Computed values

Crystal; Space group; System; Functional; Remark; Result; measured
SrAl2B2Se7; R32; -; DFT-PBEsol; doubtful; hole mass (harmonic mean over directions) 4.918 m_e; -
GaAlO3; R3c; +1.5% biaxial strain in the (0001) plane; DFT-PBEsol; -; "lattice constant a 4.964 Å; lattice constant c 13.08 Å; density 5.166 g/cm³; mean distance to the nearest neighbour 1.902 Å; shortest distance from O to its first shell of neighbours 1.895 Å; longest distance from O to its first shell of neighbours 2.109 Å"; -
ReTiSe₃Te; P3m1, trigonal; external pressure of 6 GPa; DFT (LDA); -; density of states within about 0.2 eV of the Fermi level 0.777 states/eV per atom; -
Pt₂SnTaTe₈; P2/m, monoclinic; -; r2SCAN+D3(BJ); -; density of states within about 0.4 eV of the Fermi level 0.511 states/eV per atom; -
wurtzite cadmium(II) telluride; -; -; DFT-PBE; -; lowest optical phonon at the zone centre (negative if imaginary) 29.71 cm⁻¹; -
ScN; Fm-3m; on the lattice of TiN; DFT-PBE; -; density of states within about 0.2 eV of the Fermi level 0.038 states/eV per atom; -
Ga₂SiTe; P3m1, trigonal; +2% biaxial strain parallel to (0001), zero out-of-plane strain; DFT (LDA); without LO-TO splitting; highest zone-center phonon 358 cm-1; -
Au2ZnSiS4; I-42m; at 4 GPa; HSE06@PBE; -; calculated band gap 1.46 eV; -
WCaO₃; Pm3̄m, cubic; -; DFT (LDA); -; density of states within about 0.2 eV of the Fermi level 0.327 states/eV per atom; -
PIN; Amm2, orthorhombic; +1% (100) biaxial strain; DFT-PBE; -; "hole mass (harmonic mean over directions) 0.794 m_e; energy relative to the unstrained cell 0.630 meV/atom; mean in-plane stress, positive in tension 0.891 GPa"; -
VW₂HfO₈; P2/m, monoclinic; -; DFT-PBEsol; -; mean distance from the V site to its 6 nearest neighbours 2.021 Å; -
pyrite-type stannic oxide; -; -; PET-OMat-S (machine-learned potential); -; bulk modulus 188 GPa; bulk modulus = 307 GPa (powder, diamond-anvil X-ray diffraction)
Mo2AlN3; P-3m1; at 1.5 GPa; rSCAN; -; density of states within about 0.2 eV of the Fermi level 0.377 states/eV per atom; -
Fe7Co; P-6m2; at 4 GPa; DFT (LDA); -; density of states within about 0.2 eV of the Fermi level 1.230 states/eV per atom; -
In₃PSb₂; I4̄m2, tetragonal; -; B3LYP; -; calculated smallest direct gap 0.351 eV; -
CdGeSb₂Te₅; P3m1, trigonal; -; PBE0@PBE; doubtful: the step to a band edge, which was taken from another method's bands, may not hold here; calculated band gap 0.82 eV; -
tungsten trisulphide; P4̄2₁m, tetragonal; -; DFT-PBE; -; formation energy -0.24 eV/atom; -
1T-palladium ditelluride; -; -; DFT-PBE; -; volume 25.6 Å³/atom; volume = 23.90 Å³/atom (113 K, diffraction)
B2 RuNb; Pm-3m; -; PET-OMat-S (machine-learned potential); doubtful: the cell is unstable against strain in DFT; "elastic constant C11 200.8 GPa; elastic constant C12 236.7 GPa; elastic constant C44 57.11 GPa"; -
ordered Si₀.₅Sn₀.₅; P3m1, trigonal; -; DFT-PBE; -; density of states within about 0.2 eV of the Fermi level 0.151 states/eV per atom; -
CoIr; P6₃/mmc, hexagonal; +2.4% (0001) biaxial strain; DFT-PBE; not the ground state; "density of states within about 0.2 eV of the Fermi level 1.479 states/eV per atom; mean Fermi velocity 2.968 10⁵ m/s; spin polarisation near the Fermi level -19.32 %; largest spin moment on one atom 1.610 μB; energy relative to the unstrained cell 26.81 meV/atom; mean in-plane stress, positive in tension 12.91 GPa"; -
AuGa2; Fm-3m; -; DFT-PBEsol; -; "lattice constant a 6.083 Å; density 9.929 g/cm³; mean distance to the nearest neighbour 2.634 Å"; a = 6.075 Å (fluorite type)
SnZn₂GeO₆; R3, rhombohedral; -; rigid-ion Morse (force field); -; "elastic constant C44 105.8 GPa; Poisson's ratio (Hill average) 0.279; longitudinal speed of sound in a polycrystal 7.228 km/s; transverse speed of sound in a polycrystal 4.003 km/s; elastic Debye temperature 611.8 K"; -
MnRuO₄; Pmmm, orthorhombic; -3% (001) biaxial strain; DFT-PBEsol; -; magnetic moment 0.02 μB/atom; -